Calculated properties

Within DFT-HSE06, 4H-Ge (ε_biax = +3% in the (0001) plane) (remark: doubtful: the step to a band edge, which was taken from another method's bands, may not hold here) is found to have a theoretical band gap of 0.0 eV.
Ti3PtSi4 (Pm) was studied in DFT (LDA) (remark: doubtful: it includes the strain energy of another functional's geometry), where its formation energy equals -0.7 eV/atom.
KPbAs (P63/mmc) was studied in DFT-PBEsol, where its formation energy equals -0.1 eV/atom.
Within DFT-PBEsol, cuprite (Cu2O) is found to have a ν (Hill average) of 0.478 and a speed of sound (longitudinal, polycrystalline) of 4.683 km s⁻¹. Experiment gives Cu2O (Pn-3m) a Poisson's ratio of 0.455 (Cu2O type, Hill average from single-crystal elastic constants, ultrasonic pulse) and a longitudinal speed of sound of 4.5 km/s (single crystal).
Within AM05, RuCo3Si8 (R-3m) is found to have a DOS near E_F (about ±0.4 eV) of 0.363 states/eV per atom.
Within DFT-PBEsol, delafossite CuInO2 (ε_biax = -3% in the (0001) plane) (remark: without LO-TO splitting) is found to have a highest optical phonon frequency at Γ of 667 cm⁻¹. In the lab, unstrained CuInO2 (3-layer polytype, R-3m) shows a highest zone-centre phonon of 678 cm⁻¹ (powder, Raman).
Within DFT-PBE, In2Ga3PSb4 (R3m) is found to have a formation energy of -0.1 eV/atom.
TiNiSi4 (R-3m) was studied in DFT-PBEsol, where its a-axis length equals 3.642 Å, its c lattice constant equals 22.64 Å, its volumetric mass density equals 4.193 g/cm³, its average nearest-neighbor distance ⟨d_NN⟩ equals 2.353 Å, its minimum first-shell coordination distance d_min of Ni equals 2.283 Å and its distance from Ni to its farthest first-shell neighbor equals 2.344 Å.
ZrTaC2 (P4/mmm) was studied in r2SCAN+rVV10, where its DOS near E_F (about ±0.2 eV) equals 0.268 states/eV per atom and its mean magnitude of the group velocity on the Fermi surface equals 8.010 10⁵ m/s.
wurtzite GaAs (under 0.5 GPa) was studied in GFN1-xTB (tight binding) (remark: without LO-TO splitting), where its highest optical phonon frequency at Γ equals 220 cm⁻¹. Experiment gives GaAs (P63mc) a highest zone-centre phonon of 267 cm⁻¹ (nanostructure, Raman scattering at room temperature).
RuAl2 (I4/mmm) (at 8 GPa) was studied in DFT-PBE, where its a-axis length equals 3.106 Å, its c lattice constant equals 8.343 Å, its volumetric mass density equals 6.399 g/cm³, its average nearest-neighbor distance ⟨d_NN⟩ equals 2.571 Å, its minimum first-shell coordination distance d_min of Al equals 2.571 Å and its distance from Al to its farthest first-shell neighbor equals 3.106 Å. Measurements on RuAl2 (Fddd) at ambient pressure find a density of 6.206 g/cm³ (X-ray).
HfSn2 (P6222) (-1.2% biaxial strain in the (0001) plane) was studied in r2SCAN+SOC (remark: doubtful), where its strain-induced change in total energy equals 4.920 meV per atom.
TiPb2TaO6 (P4/mmm) (at 12 GPa) was studied in DFT-PBE, where its theoretical band gap equals 0.0 eV.
Rb2Se (P63/mmc) (at 0.5 GPa) was studied in DFT-PBE, where its average volume per atom equals 37 A^3/atom. When Rb2Se (Fm-3m) at ambient pressure is measured, the volume is 42.97 Å³/atom (diffraction).
Ge4SSe3 (Pm) (at 2 GPa) was studied in rev-vdW-DF2 (remark: doubtful), where its hole effective mass (harmonic mean over directions) equals 0.390 m_0.
Within HSE06@PBE, HfGe2SiO8 (P2) is found to have a theoretical E_g (direct) of 4.489 eV.
fluorite-type PtSn2 (Fm-3m) was studied in DFT-r2SCAN, where its DOS near E_F (about ±0.2 eV) equals 0.302 states/eV per atom and its mean magnitude of the group velocity on the Fermi surface equals 9.627 10⁵ m/s.
Pb2Mo3C3Sn2 (P3m1) was studied in vdW-DF-cx, where its formation energy equals 0.5 eV/atom.
Within DFT (LDA), SnS (P63mc) (at the lattice parameters of PbS) is found to have a softest optical mode frequency at q = 0 (negative if unstable) of 41.38 cm⁻¹.
Within DFT-HSE06, YNbO4 (P21) is found to have a theoretical E_g (direct) of 4.292 eV. Experiment gives YNbO4 (monoclinic fergusonite, C2/c) a band gap of 4.55 eV (powder, UV-vis diffuse reflectance).
MgZnPt6O8 (Pm-3) was studied in DFT-PBE, where its volumetric mass density equals 11.94 g/cm³, its average nearest-neighbor distance ⟨d_NN⟩ equals 2.110 Å, its a-axis length equals 5.779 Å and its mean bond length between the Zn site and its 8 nearest neighbours equals 2.712 Å.
Within r2SCAN+rVV10, Ti2SiGeN4O2 (P1) (-0.5% biaxial strain in the (001) plane) is found to have a hole effective mass (harmonic mean over directions) of 1.855 m_0.
Within DFT-PBE, eta-Hf3N2 (R-3m) (ε_[0001] = -2%, uniaxial) is found to have an average volume per atom of 14 A^3/atom.
Within GFN1-xTB (tight binding), Ga7P4As3 (R3) (+1% biaxial strain in the (0001) plane) is found to have a strain-induced change in total energy of 1.838 meV per atom and an average in-plane normal stress (+ tensile, − compressive) of 1.290 GPa.
Within DFT (LDA), ordered W0.25Mo0.75Te2 (Imm2) is found to have a hole effective mass (harmonic mean over directions) of 1.394 m_0.
Within DFT-r2SCAN, GeTiN2 (R-3m) (remark: doubtful) is found to have a DOS near E_F (about ±0.2 eV) of 0.122 states/eV per atom.
Within DFT-PBEsol, TiNbN2 (R-3m) is found to have an average volume per atom of 10 A^3/atom.
Within DFT-r2SCAN, a sheet of FeOCl is found to have a highest spin magnetic moment among all atomic sites of 4.101 μB.
MnGeO4 (Cmmm) was studied in PBEsol+U, where its net magnetic moment μ equals 0.0 μB per atom.
Within DFT-PBE, ZrSiC2 (P63mc) is found to have an a-axis length of 3.313 Å, a c lattice constant of 11.30 Å, a volumetric mass density of 4.429 g/cm³, an average nearest-neighbor distance ⟨d_NN⟩ of 1.983 Å, a minimum first-shell coordination distance d_min of Si of 1.906 Å and a distance from Si to its farthest first-shell neighbor of 1.995 Å.
Within DFT-PBEsol, ScInN2 (R-3m) is found to have a G_Hill of 121.2 GPa, a Young's modulus (Voigt–Reuss–Hill average) of 301.6 GPa, a C11 of 382.6 GPa, a C12 of 112.2 GPa and a C13 of 100.1 GPa.
KZn2BO3Cl2 (R32) was studied in DFT-PBEsol, where its average volume per atom equals 20 A^3/atom.